Computed values

Mg₂Hg₃SeTe₄ in R3m, no. 160 by DFT-r2SCAN → ρ 6.129 g/cm^3, average nearest-neighbor distance 2.769 Å, lattice parameter a 4.576 Å, c 55.57 Å, average of the 4 shortest interatomic distances from the Se site 2.732 Å
HfNbCSn in P-6m2 by DFT-r2SCAN → ρ 10.13 g/cm^3, average nearest-neighbor distance 2.435 Å, lattice parameter a 3.258 Å, c 14.34 Å, average of the 3 shortest interatomic distances from the Hf site 2.250 Å
V₃Pd₂ in I4/mmm, no. 139 by DFT-r2SCAN → ρ 8.740 g/cm^3, average nearest-neighbor distance 2.566 Å, lattice parameter a 2.980 Å, c 15.65 Å, average of the 13 shortest interatomic distances from the Pd site 2.821 Å
ordered LiCl₀.₇₅Br₀.₂₅ in Pm3̄m, no. 221, biaxial ε_∥ = +2.4%, (001) plane by DFT-HSE06 → ρ 2.433 g/cm^3, average nearest-neighbor distance 2.560 Å, shortest center-to-vertex distance in the Li coordination polyhedron 2.560 Å, maximum distance from Li to its first-shell neighbors 2.670 Å, out-of-plane strain normal to (001) -1.818 %
α-tin in Fd3̄m, no. 227, [001] axis strained uniaxially by -0.8% by DFT-r2SCAN → ρ 5.581 g/cm^3, average nearest-neighbor distance 2.841 Å, shortest center-to-vertex distance in the Sn coordination polyhedron 2.841 Å, maximum distance from Sn to its first-shell neighbors 2.841 Å, mean lateral strain ε_lat 0.261 % [expt.: unstrained Sn (Fd-3m): density 5.7 g/cm³ (less dense allotrope)]
La₂Y₃LiS₈ in P1, no. 1 by DFT-r2SCAN → ρ 4.373 g/cm^3, average nearest-neighbor distance 2.733 Å, lattice parameter a 7.250 Å, lattice parameter b 7.352 Å, c 7.388 Å, average nearest-neighbor distance around La (CN = 8) 2.978 Å
La₆Tl₃In in Pmm2, no. 25 by DFT-r2SCAN → ρ 7.863 g/cm^3, average nearest-neighbor distance 3.194 Å, lattice parameter a 5.213 Å, lattice parameter b 8.549 Å, c 7.399 Å, average nearest-neighbor distance around In (CN = 9) 3.377 Å
MgHg₂Te₃ in I4̄m2, no. 119 by DFT-r2SCAN → ρ 6.408 g/cm^3, average nearest-neighbor distance 2.820 Å, lattice parameter a 4.640 Å, c 19.46 Å, average of the 4 shortest interatomic distances from the Mg site 2.798 Å
HfZr₃Ta₂N₆ in C2, no. 5 by DFT-r2SCAN → ρ 10.85 g/cm^3, average nearest-neighbor distance 2.222 Å, lattice parameter a 5.521 Å, lattice parameter b 9.564 Å, c 5.518 Å, β angle of the conventional unit cell 109.3 degrees
Ag₂PbI₄ in C2/m, no. 12 by DFT-r2SCAN → ρ 5.652 g/cm^3, average nearest-neighbor distance 2.879 Å, lattice parameter a 15.01 Å, lattice parameter b 4.746 Å, c 7.878 Å, β angle of the conventional unit cell 103.0 degrees
Ti₂Cd in P6₃/mmc, no. 194 by DFT-r2SCAN → ρ 6.238 g/cm^3, average nearest-neighbor distance 2.774 Å, lattice parameter a 4.715 Å, c 5.755 Å, average of the 11 shortest interatomic distances from the Cd site 2.945 Å
TlGaAl₃As₅ in Imm2, no. 44 by DFT-r2SCAN → ρ 5.004 g/cm^3, average nearest-neighbor distance 2.484 Å, lattice parameter a 4.086 Å, lattice parameter b 4.087 Å, c 29.00 Å, average of the 4 shortest interatomic distances from the Tl site 2.660 Å
Fe₂CoPd₂Ni in P4mm, no. 99 by DFT-r2SCAN → ρ 9.614 g/cm^3, average nearest-neighbor distance 2.565 Å, lattice parameter a 2.644 Å, c 10.93 Å, average of the 12 shortest interatomic distances from the Pd site 2.661 Å
BaScGaTe4 in P-42m by DFT-r2SCAN → ρ 4.845 g/cm^3, average nearest-neighbor distance 2.808 Å, lattice parameter a 8.703 Å, c 6.898 Å, average of the 4 shortest interatomic distances from the Sc site 2.795 Å
bismuth sulfide in C2/m, no. 12 by r²SCAN+rVV10 → ρ 6.524 g/cm^3, average nearest-neighbor distance 2.775 Å, lattice parameter a 6.957 Å, lattice parameter b 4.016 Å, c 9.650 Å, β angle of the conventional unit cell 103.9 degrees [expt.: Bi2S3 (bismuthinite, Pnma): density 6.78 g/cm³ (natural mineral)]
CaSn2Te3 in Immm by DFT-PBEsol → ρ 5.809 g/cm^3, average nearest-neighbor distance 3.146 Å, lattice parameter a 4.460 Å, lattice parameter b 6.293 Å, c 13.45 Å, average of the 6 shortest interatomic distances from the Sn site 3.155 Å
HfRhPtMg in I-4m2 by DFT-PBEsol → ρ 12.92 g/cm^3, average nearest-neighbor distance 2.768 Å, lattice parameter a 4.284 Å, c 7.016 Å, average of the 12 shortest interatomic distances from the Mg site 2.855 Å
Hf4CN2 in I-4m2 by DFT-r2SCAN → ρ 13.19 g/cm^3, average nearest-neighbor distance 2.239 Å, lattice parameter a 4.548 Å, c 9.174 Å, mean radius of the first coordination shell around the hafnium site 2.270 Å
Mg₂Pt₄Ag₂B in I4/mmm, no. 139 by DFT-r2SCAN → ρ 12.77 g/cm^3, average nearest-neighbor distance 2.272 Å, lattice parameter a 5.718 Å, c 8.397 Å, mean radius of the first coordination shell around the silver site 2.233 Å
ZrTi₂CuIn₂ in I4/mmm, no. 139 by DFT-r2SCAN → ρ 7.246 g/cm^3, average nearest-neighbor distance 2.872 Å, lattice parameter a 4.236 Å, c 24.53 Å, average of the 12 shortest interatomic distances from the Cu site 2.837 Å
Ca6Se3S2 in C2/m by DFT-HSE06 → ρ 3.041 g/cm^3, average nearest-neighbor distance 2.875 Å, lattice parameter a 7.108 Å, lattice parameter b 12.37 Å, c 7.120 Å, β angle of the conventional unit cell 109.1 degrees
CuYSn in P6₃mc, no. 186 by DFT-r2SCAN → ρ 6.978 g/cm^3, average nearest-neighbor distance 2.764 Å, lattice parameter a 4.512 Å, c 7.320 Å, average of the 14 shortest interatomic distances from the Y site 3.265 Å [expt.: a = 4.513, c = 7.274 Å (powder and single-crystal XRD)]
BaCuAgSnS3Se in P1 by DFT-HSE06 → ρ 4.854 g/cm^3, average nearest-neighbor distance 2.472 Å, lattice parameter a 6.374 Å, lattice parameter b 6.470 Å, c 6.500 Å, average nearest-neighbor distance around Ag (CN = 5) 2.852 Å
Ga₅AlPN₅ in P3m1, no. 156 by DFT-r2SCAN → ρ 5.293 g/cm^3, average nearest-neighbor distance 1.969 Å, lattice parameter a 3.266 Å, c 16.19 Å, average of the 4 shortest interatomic distances from the N site 1.969 Å